First-principles data

- orthorhombic NbZrHfN3 (Imm2, No. 44), (010) surface, d_slab = 8.9 Å: PET-MAD-S 1.6 (machine-learned potential) surface energy γ 1.31 J m⁻²
- RuMnO4 (Cmmm), (010) surface, 9.6 Å film: GGA-PBE (remark: doubtful) electron work function 6.04 eV
- orthorhombic ZnHg2STe2 (Imm2, No. 44): SevenNet-0 (machine-learned potential) ΔH_f -0.28 eV atom⁻¹
- rock-salt indium arsenide, (001) surface, d_slab = 8.6 Å: DFT-LDA calculated band-gap energy 0.00 eV [lab value: bulk InAs (cubic, F-43m): band gap = 0.36 eV (300 K)]
- wurtzite GaN (P63mc), (10-10) surface, 13.9 Å film: GGA-PBE electron affinity 4.20 eV [lab value: electron affinity = 4.06 eV ((10-10) face, scanning tunnelling spectroscopy in vacuum)]
- hexagonal AlNbTiC (P-6m2, No. 187), Sn on the Al site (Sn(Al)) (next to 6 Al and 6 Nb), 1-in-8 replacement: GGA-PBEsol substitution energy 0.10 eV
- monoclinic VTiHfWO8 (P2, No. 3): SevenNet-l3i5 (machine-learned potential) volume 13.0 Å^3/atom
- tetragonal hafnia, (100) surface, d_slab = 3.6 Å: optB88-vdW (remark: doubtful: it includes the strain energy of another functional's geometry) surface energy γ 1.29 J m⁻²